Task: estimate the r²SCAN+D3(BJ) result for C12H12N2Te2 (P-1).
Answer: average volume per atom 11.3 Å^3/atom
When it is measured, the volume is 11.63 Å³/atom (93 K, diffraction).

Task: estimate the TPSS result for Hf3TaC4 (Pm-3m).
Answer: electronic density of states near the Fermi level (within about 0.2 eV) 0.177 states/eV per atom

Q: What does HSE give for L12 CrPd3 (Pm-3m) (+1.6% biaxial strain in the (001) plane)?
A: The electronic density of states near the Fermi level (within about 0.4 eV) is 0.765 states/eV per atom, the degree of spin polarisation around EF is -15.18 % and the maximum local spin moment is 3.831 μ_B.

Task: estimate the rMS-RPBEl result for HfTa2AlC4 (P1, no. 1).
Answer: electronic density of states near the Fermi level (within about 0.4 eV) 0.174 states/eV per atom

Task: estimate the GGA-PBEsol result for CoNi5S8 (F-43m).
Answer: average volume per atom 14.2 Å^3/atom

Q: What does r²SCAN give for HfZr3N4 (C2/m, no. 12) (+0.75% axial strain in the [100] direction)?
A: The electronic density of states near the Fermi level (within about 0.2 eV) is 0.307 states/eV per atom, the energy relative to the unstrained structure is 0.687 meV atom⁻¹ and the axial stress under uniaxial loading (tensile positive) is 2.583 GPa.

Q: What does r²SCAN give for Bi2O2Te (bismuth oxytelluride) (I4/mmm, no. 139)?
A: The lattice constant a is 3.989 Å, the c is 12.79 Å, the calculated density is 9.426 g/cc and the average nearest-neighbor distance is 2.561 Å.
In experiments on Bi2O2Te (I4/mmm), a = 3.98, c = 12.7 Å (tetragonal layered).

Q: What does MACE-MPA-0 (machine-learned potential) give for Ag2AlInSTe3 (P1, no. 1)?
A: The enthalpy of formation is -0.40 eV per atom.